First-principles data

We ran PET-MAD-S 1.6+D3(BJ) (machine-learned potential) on ZnCdGeS4 (space group #74) and found that its volume is 19.9 Å³/atom.

We ran DFT (PBEsol) on ZrTi3N4 (space group P4/mmm) and found that its volume is 10.0 Å³/atom.

When FeCo (space group #11) is calculated with MACE-MPA-0 (machine-learned potential), the volume is 11.6 Å³/atom. Experiment gives FeCo (Pm-3m) a volume of 11.66 Å³/atom (diffraction).

When PdK2H4 (space group #139) is calculated with PET-MAD-S 1.6 (machine-learned potential), the volume is 18.5 Å³/atom.

We ran PET-OMat-S (machine-learned potential) on Al2Ga2Sr (space group #12) and found that its volume is 22.1 Å³/atom.

When TlCsF3 (space group #225) is calculated with PET-MAD-S 1.6 (machine-learned potential), the volume is 21.9 Å³/atom.

We ran MACE-MPA-0 (machine-learned potential) on LiNO3 (space group R-3c) and found that its volume is 10.3 Å³/atom.

We ran r2SCAN meta-GGA on AlScY2N4 (space group #139) and found that its volume is 12.6 Å³/atom.